Computed values

| Compound | Space group | Case | Functional | Remark | Result | lab value |
|---|---|---|---|---|---|---|
| Ge-doped GaAs (1×10¹³ cm⁻³) under −0.31% strain | - | - | effective-mass theory with HSE06 parameters and dopant level, in ionisation statistics | - | freeze-out temperature 36.9 K | - |
| BaCu2 | P6/mmm | - | r²SCAN | - | net magnetic moment 0.00 μB/atom | - |
| triclinic K2Zn2BeO4 | #2 | - | r²SCAN | - | density 4.05 g/cm³; cohesive energy 4.06 eV/atom | - |
| tetragonal PbInO2Cl | #107 | - | HSE | - | calculated band gap 1.83 eV | - |
| CuAlO2, doped with 10^17.5 cm⁻³ Mg, grown at 890 °C with anion share 1 and copper share 1 | - | - | HSE06 defect energies with PBEsol corrections | an upper limit | log10 of the compensating charge per cm³ 12 | - |
| threefold vacancy beside Ta and Al in HfO2 at Δμ(O) = −2 eV | - | - | r²SCAN (Freysoldt) | - | depth of the first electron 1.43 eV; optical depth of the first electron 2.71 eV; correlation energy U 0.110 eV; binding energy 0.753 eV | - |
| YCuAs2 | I4/mmm | - | r²SCAN | - | volume 18.7 Å³/atom | YCuAs2 (P4/nmm): volume 18.67 Å³/atom (293 K, diffraction) |
| 4H-SiC crystal grown in hydrogen (10^−1 bar, 2200 °C, anion share 0.9) with Al incorporated at 10^20.52 cm⁻³ | - | - | r²SCAN | hydrogen from H2 or its compound with the anion, whichever gives it the lower chemical potential | log10 of the holes per cm³ 20.52; log10 of the compensating charge per cm³ 16.87; supersaturation -0.118 eV | - |
| rhombohedral Li2Al3TaO8 | #166 | - | r²SCAN | - | volume 9.7 Å³/atom | - |
| hexagonal Ni2Pd2Bi3Sb | #187 | - | r²SCAN | - | volume 20.4 Å³/atom | - |
| CuAlSiSe4 | P222 | - | HSE06+D3 | - | formation energy -0.62 eV/atom | - |
| tetragonal CdBe3Se4 | #121 | neutral Cd vacancy | r²SCAN+rVV10 | - | change of the net moment by a vacancy 1.82 μB | - |
| Au on the Pd(100) seed (−2% strain, 0.1 ML/s deposition at 305 K) | - | - | PBE barriers and bonds in kinetic Monte Carlo | - | log10 of the islands per cm² 12.70; seed left bare at 1 ML 4.60 % | - |
| trigonal Ti2Cd4N | #164 | - | a learned potential, on slabs that it relaxed and DFT didn't | - | mean surface energy of the equilibrium shape, from slabs that a learned potential relaxed and DFT didn't 1.13 J/m²; share of the equilibrium shape on its main form of face, from slabs that a learned potential relaxed and DFT didn't 37 %; flatness of the equilibrium shape, from slabs that a learned potential relaxed and DFT didn't 1.5; elongation of the equilibrium shape, from slabs that a learned potential relaxed and DFT didn't 1; sphericity of the equilibrium shape, from slabs that a learned potential relaxed and DFT didn't 0.87 | - |
| rhombohedral RbNaLi4Sb2 | #166 | - | r²SCAN+rVV10 | - | volume 24.1 Å³/atom | - |
| hexagonal Bi2Si6O15 | #176 | - | G0W0 from r²SCAN (with r²SCAN's spin-orbit coupling added) | - | calculated least direct gap by G0W0 with spin-orbit coupling 6.92 eV; calculated excess of the least direct gap over the band gap by G0W0 with spin-orbit coupling 0.00 eV | - |